Calculated properties

FeCa2O3Cl (space group P4/nmm, No. 129) by PBEsol+DMFT at 600 K, paramagnetic → largest instantaneous local moment along one axis by DMFT 4.66 μB, paramagnet's largest lasting local moment along one axis by DMFT 4.6 μB, gap of the paramagnet by DMFT 2.4 eV; vs expt.: optical gap = 2.19 eV (from a direct-gap Tauc fit, at an unstated temperature, by optical absorption)
CoTl3Cl5 (space group I4/mcm, No. 140) by PBEsol+DMFT at 600 K, paramagnetic → largest instantaneous local moment along one axis by DMFT 2.88 μB, paramagnet's largest lasting local moment along one axis by DMFT 2.9 μB, gap of the paramagnet by DMFT 3.7 eV
AlNi2Na3O6 (space group C2, No. 5) by PBEsol+DMFT at 600 K, paramagnetic → largest instantaneous local moment along one axis by DMFT 1.88 μB, paramagnet's largest lasting local moment along one axis by DMFT 1.8 μB, gap of the paramagnet by DMFT 1.3 eV
spinel Cr2CoO4 by PBEsol+DMFT at 600 K, paramagnetic → largest instantaneous local moment along one axis by DMFT 3.06 μB, paramagnet's largest lasting local moment along one axis by DMFT 2.9 μB, gap of the paramagnet by DMFT 2.4 eV; vs expt.: band gap = 2.5 eV (single crystal, 10 K, optical conductivity onset from reflectivity)
1:2 ordered perovskite Nb2NiBa3O9 by PBEsol+DMFT at 600 K, paramagnetic → largest instantaneous local moment along one axis by DMFT 1.91 μB, paramagnet's largest lasting local moment along one axis by DMFT 1.9 μB, gap of the paramagnet by DMFT 3.1 eV
huntite-type ErFe3B4O12 (space group R32, No. 155) by PBEsol+DMFT at 600 K, paramagnetic (remark: 4f moments left out; 4f levels left out) → largest instantaneous local moment along one axis by DMFT 4.74 μB, paramagnet's largest lasting local moment along one axis by DMFT 4.7 μB, gap of the paramagnet by DMFT 4.4 eV
orthorhombic MnLuO3 by PBEsol+DMFT at 600 K, paramagnetic → largest instantaneous local moment along one axis by DMFT 3.96 μB, paramagnet's largest lasting local moment along one axis by DMFT 3.9 μB, gap of the paramagnet by DMFT 1.3 eV; vs expt.: MnLuO3 (P63cm): band gap = 1.1 eV (single crystal, onset of optical conductivity)
clinopyroxene MnCaGe2O6 by PBEsol+DMFT at 600 K, paramagnetic → largest instantaneous local moment along one axis by DMFT 4.86 μB, paramagnet's largest lasting local moment along one axis by DMFT 4.8 μB, gap of the paramagnet by DMFT 2.8 eV; vs expt.: band gap = 3.44 eV (powder, diffuse reflectance)